Computed values

Calculations on Cr3Re (space group P4/mmm) with r2SCAN meta-GGA (remark: doubtful: the reference from which the result counts may be unsound) yield an E_form of 0.2 eV per atom.
Calculations on Al3PAsSb (space group Imm2) with GGA-PBE yield a mh* (harmonic average over directions) of 0.236 m_e.
Calculations on AlTlTe2 (space group I4/mcm) with r2SCAN meta-GGA yield an E_form of -0.6 eV per atom.
With WC, we obtain for Ga3PAs2 (space group P3m1) a mh* (harmonic average over directions) of 0.103 m_e.
Calculations on SnZnO3 (space group P2/c) (-2% (001) biaxial strain) with MACE-MPA-0+D3(BJ) (machine-learned potential) (remark: without LO-TO splitting) yield a highest optical phonon frequency at Γ of 644 cm-1.
Calculations on MoWCo2O8 (space group P2) with GGA-PBE yield a cell parameter a of 4.648 Å, a cell length b of 5.718 Å, a lattice parameter c of 4.954 Å, a ρ_calc of 6.630 g/cm^3, an average nearest-neighbor distance ⟨dNN⟩ of 1.892 Å and an angle β between the conventional lattice vectors a and c of 90.57 °.
Calculations on ZrHfPb2O6 (space group I4mm) (+1% (110) biaxial strain) with r2SCAN meta-GGA yield a calculated band-gap energy of 2.6 eV.
With PET-MAD-S 1.6 (machine-learned potential), we obtain for InGaAl2Sb4 (space group Amm2) an elastic Debye temperature θD of 234.9 K.
Calculations on AlGa2PAs2 (space group I-4m2) ((001) biaxial strain, ε∥ = +3%, ε⊥ = 0) with GFN1-xTB (tight binding) yield an energy relative to the unstrained structure of 15.85 meV/atom and an avg. in-plane stress (+ = tension) of 3.540 GPa.
Calculations on TiHfSrBaO6 (space group P42/mmc) with SevenNet-l3i5 (machine-learned potential) yield a VRH shear modulus G of 97.49 GPa, an isotropic Young's modulus in the Voigt–Reuss–Hill (VRH) scheme of 243.8 GPa, a highest zone-center phonon frequency of the computed cell of 813.1 cm-1 and an E − E(F-43m ordering) of 7.996 meV/atom.
As measured, NiSi (Pnma) has a highest zone-centre phonon of 398 cm⁻¹ (film, Raman scattering at room temperature). With SevenNet-0 (machine-learned potential), we obtain for NiSi (space group Pmmn) (+3.6% biaxial strain in the (010) plane) (remark: doubtful: it relaxed to a cell whose proportions differ from the given one's by over 8%; without LO-TO splitting) a highest optical phonon frequency at Γ of 370 cm-1.
Calculations on Bi2Cd (space group I4122) with PET-MAD-S 1.6 (machine-learned potential) yield a lowest zone-centre optic mode frequency (negative when imaginary) of 23.13 cm-1.